First-principles data

formula, space group, system, method, remark, volume [Å³/atom], experiment
Y4Co2Sn5, "C2/m, monoclinic", -0.5% biaxial strain in the (010) plane, DFT-r2SCAN, -, 23.0, -
VTiTaC3, "Imm2, orthorhombic", -, rev-vdW-DF2, -, 10.0, -
CuNbO3, C2/m, +3% uniaxial strain along [100], DFT-HSE06, -, 14.2, unstrained CuNbO3 (C2/m): volume 13.54 Å³/atom (diffraction)
WPO4F, C2/c, -1% biaxial strain in the (001) plane, PET-OMat-S (machine-learned potential), -, 14.2, -
HfZr5S6, P-62m, -, HISS+SOC, -, 19.4, -
Ge4SPoTe2, "Fmm2, orthorhombic", -, DFT-r2SCAN, -, 27.2, -
NbCuNi, "Pma2, orthorhombic", -, DFT-r2SCAN, -, 13.1, -
Ag3VO4, "P-43m, cubic", -, optPBE-vdW, -, 15.9, "Ag3VO4 (C2/c): volume 14.55 Å³/atom (153 K, diffraction)"
Ba3Bi2O7, "I4/mmm, tetragonal", +3% biaxial strain in the (001) plane, DFT-r2SCAN, -, 18.4, -
SrCuGe3, "I4mm, tetragonal", -, BEEF-vdW, -, 21.0, -
Ta2Ru7Co, P3m1, -, HSEsol, doubtful, 13.8, -
YRh2P2, P4/nmm, -, DFT-PBEsol, -, 15.6, -
C18H10S4, "P-1, triclinic", at 8 GPa, rVV10, -, 9.2, -
AgZn5, "Cmmm, orthorhombic", -2.4% biaxial strain in the (001) plane, DFT-PBEsol, -, 14.1, -
HfMn2As2, "I4/mmm, tetragonal", -1% biaxial strain in the (110) plane, DFT-HSE06, -, 14.4, -
Fe2Pt5Ni3, C2/m, +2% uniaxial strain along [010], EAM (force field), -, 12.7, -
Ga4Al3As7, "R3, rhombohedral", -, DFT-PBEsol, -, 22.8, -
CdMg2ZnS4, "P3m1, trigonal", P3m1 order with 10% unlike pairs, SevenNet-l3i5 (machine-learned potential), -, 23.1, -
Ti3MnFe2, "P4/mmm, tetragonal", -, DFT-r2SCAN, -, 13.0, -
Mn3Co2, "C2/c, monoclinic", -, MEAM (force field), -, 11.6, -
CuNb, "Pm-3m, cubic", -, DFT (LDA), -, 14.3, -
Cs2Rh2NiS4, "Cm, monoclinic", -, DFT-PBEsol, -, 24.5, -
Na4Ta3NbO12, "Im-3m, cubic", -, DFT-HSE06, -, 12.2, -
NiAuCu2In8, "I4/mmm, tetragonal", -, MS-PBEl, -, 21.1, -
Fe3Co4Si, "I4_1/amd, tetragonal", -, DFT-r2SCAN, -, 11.2, -
Ti3PbO, "Pm-3m, cubic", -, SevenNet-0 (machine-learned potential), -, 15.1, -
In3GeN, Pm-3m, at 12 GPa, DFT (LDA), -, 17.3, -
L12 VPd3, -, +3% uniaxial strain along [001], BEEF-vdW, -, 15.3, unstrained VPd3 (I4/mmm): volume 14.34 Å³/atom (diffraction)
ordered Sn0.625Ge0.375O, "P4mm, tetragonal", +1.5% biaxial strain in the (001) plane, rev-vdW-DF2, -, 16.8, -
BaB2O4, "R3c, rhombohedral", +2% uniaxial strain along [0001], DFT-PBEsol, -, 13.8, "unstrained BaB2O4 (R3c): volume 13.66 Å³/atom (163 K, diffraction)"
MnFe3Co2Ni2, "Amm2, orthorhombic", at 15 GPa, DFT-PBEsol, -, 9.9, -
BaGe3O4, "P-62c, hexagonal", +1.6% biaxial strain in the (10-10) plane, DFT-PBEsol, -, 16.8, -